Simulation summary

| Compound | Symmetry | Case | Method | Remark | Result | measured |
|---|---|---|---|---|---|---|
| WZr₂Mo₂C₅ | R3m | constrained to the WTi₂Mo₂C₅ lattice | r2SCAN meta-GGA | - | mean NN distance 2.155 angstrom; mean bond length between the Zr site and its 6 nearest neighbours 2.236 angstrom | - |
| FeGaO3 | P63/mmc | - | r2SCAN meta-GGA | - | volume 10.5 Å^3/atom | - |
| Ru₆CoAg | Pm3̄ | - | r2SCAN meta-GGA | - | unit-cell edge length a 4.822 angstrom; crystallographic density Dx 11.45 g/cm3; mean NN distance 2.441 angstrom | - |
| KReF₆ | Fm3̄m | +3% [110] uniaxial strain | HLE17 | doubtful: the average over energy may be far from the value at the Fermi level itself, and can even change the other way | mean density of states in a window of roughly ±0.2 eV centred on EF 1.035 states/eV per atom | - |
| Ca₂Pd₂GaSn₃ | Cm | under 0.5 GPa pressure | SG4 | - | mean density of states in a window of roughly ±0.2 eV centred on EF 0.368 states/eV per atom | - |
| BaZnBiSb | I4/mmm | - | PET-OMat-S (machine-learned potential) | - | volume 32.1 Å^3/atom | - |
| Hf₂NbSn | Cmcm | - | r2SCAN meta-GGA | - | volume 20.5 Å^3/atom | - |
| PdO₂F₅ | P1 | +2.4% [001] uniaxial strain | r2SCAN+D3(BJ) | - | volume 12.3 Å^3/atom | - |
| NaCuMnSe₂ | Cm | (001) in-plane biaxial strain of +1.6% | HSE06 hybrid DFT | - | calculated band gap Eg 1.79 eV | - |
| La₂TiZnAs₂O₂ | P4̄m2 | -0.75% [100] uniaxial strain | r2SCAN meta-GGA | - | mean density of states in a window of roughly ±0.2 eV centred on EF 0.487 states/eV per atom; E(ε) − E(0) 0.423 meV/atom; axial stress under uniaxial loading (tensile positive) -0.995 GPa | - |
| C₄H₄TlI₃N₂ | P1̄ | - | DFT-LDA | doubtful | average electron effective mass 2.02 m0 | - |
| In4Ga2Se5S | P3m1 | - | HSE06+D3 | - | average electron effective mass 0.15 m0 | - |
| La₃Ru₂Si₃ | C2/m | - | HSE06 hybrid DFT | - | mean density of states in a window of roughly ±0.2 eV centred on EF 0.287 states/eV per atom | - |
| La₄GeP₂Se | Imma | - | SG4 | - | mean density of states in a window of roughly ±0.4 eV centred on EF 0.344 states/eV per atom | - |
| bismuthinite (Bi₂S₃) | Pnma | - | rev-vdW-DF2 | - | hole effective mass mh* harmonically averaged over directions 1.649 m0 | - |
| UCo₅Si₃ | P4/mmm | (001) in-plane biaxial strain of +1.5% | r2SCAN meta-GGA | doubtful | volume 13.2 Å^3/atom | - |
| NbAl₂Co | I4/mmm | AFM stacking of FM (001) layers | rMS-RPBEl | - | mean density of states in a window of roughly ±0.4 eV centred on EF 0.802 states/eV per atom; maximum site-projected spin moment 1.702 Bohr magnetons | - |
| C12H12N2S2 | P-1 | at 3 GPa | r2SCAN+rVV10 | - | hole effective mass mh* harmonically averaged over directions 1.511 m0 | - |
| SnBi4S7 | Cm | -3% uniaxial strain along [100] | SevenNet-0 (machine-learned potential) | - | volume 27.2 Å^3/atom | - |
| AgCo₄Ni₃ | P3m1 | - | GGA-PBEsol | - | elastic modulus C13 116.6 GPa; elastic modulus C33 373.0 GPa; elastic modulus C44 62.40 GPa; maximum site-projected spin moment 1.715 Bohr magnetons; Poisson's ratio (Voigt–Reuss–Hill average) 0.320; polycrystalline longitudinal sound velocity 5.811 km s⁻¹ | - |
| C₆H₄FNO₂ | P1 | under 2 GPa pressure | r2SCAN+D3(BJ) | - | average electron effective mass 2.09 m0 | - |
| LuSiNO₂ | Imma | - | HSE06 hybrid DFT | - | calculated direct band gap 3.677 eV; median of the energy distribution of optical transitions 10.73 eV | - |
| TaW5Nb | Fmm2 | - | GGA-PBEsol | - | minimum optical phonon frequency ω_min at the Γ point (imaginary modes negative) 51.44 cm^-1 | - |
| BaAg₂ | P6/mmm | - | WC | - | volume 28.5 Å^3/atom | BaAg2 (Imma): volume = 28.16 Å³/atom (diffraction) |
| stannite Cu₂HgSnTe₄ | - | -2.4% [001] uniaxial strain | HSE06 hybrid DFT | - | calculated band gap Eg 0.39 eV | - |
| SrPbZnSb₂ | Cmc2₁ | - | optPBE-vdW | - | volume 31.5 Å^3/atom | - |
| IrSbP | P2₁/c | - | r2SCAN meta-GGA | - | ΔEf -0.65 eV/atom | - |
| Ti3Fe4Ga | P4/mmm | - | SCAN | - | volume 12.4 Å^3/atom | - |
| InGeS₃ | C2/m | - | GW (G₀W₀@HSE06) | - | calculated direct band gap 2.421 eV | - |
| RuCo8 | I4/mmm | - | MACE-MPA-0 (machine-learned potential) | - | volume 11.3 Å^3/atom | - |
| TiNbTe | P4/nmm | constrained to the TiNbSe lattice | rev-vdW-DF2 | - | mean density of states in a window of roughly ±0.2 eV centred on EF 0.777 states/eV per atom | - |
| BeP₂ | P2₁/c | +1% equibiaxial strain in (010), other strain components zero | HSE06 hybrid DFT | - | mean NN distance 2.159 angstrom; minimum first-shell coordination distance d_min of Be 2.139 angstrom; maximum first-shell bond length around beryllium 2.238 angstrom | - |